Simulation summary

When a 2D sheet of CuGeO3 is calculated with optPBE-vdW, the largest on-site spin moment is 0.599 Bohr magnetons. We ran HSE03 on VTeSe4 [C2/m] and found that its largest on-site spin moment is 1.711 Bohr magnetons. We ran DFT (PBEsol) on SnGa20P15Sb6 [Cm] (remark: doubtful) and found that its largest on-site spin moment is 0.035 Bohr magnetons. We ran r2SCAN meta-GGA on the (11-20) CrFrSe2 surface [R3m] (film 7.7 angstroms in thickness) and found that its largest on-site spin moment is 3.352 Bohr magnetons. We ran HSE06 hybrid DFT on kusachiite (CuBi2O4) (remark: not the ground state) and found that its largest on-site spin moment is 0.712 Bohr magnetons. When CuBi2O4 (P4/ncc) is measured, the ordered moment is 0.85 μB (for Cu, by neutron diffraction). When a La atom occupying a Sr lattice site (site 2 of 2) in AuSr8As5 [I-4] (substitution level 1/16) is calculated with TASK (remark: doubtful: the result may have an error that comes from the set-up or the analysis), the largest on-site spin moment is 0.076 Bohr magnetons. We ran vdW-DF-C09 on the (100) NiCs2Br5 surface [I4mm] (film 18.8 angstroms in thickness) and found that its largest on-site spin moment is 0.674 Bohr magnetons. We ran r2SCAN+rVV10 on the (10-10) surface of LiTl2TiCl6 [R-3] (6.0 Å film) and found that its largest on-site spin moment is 0.866 Bohr magnetons.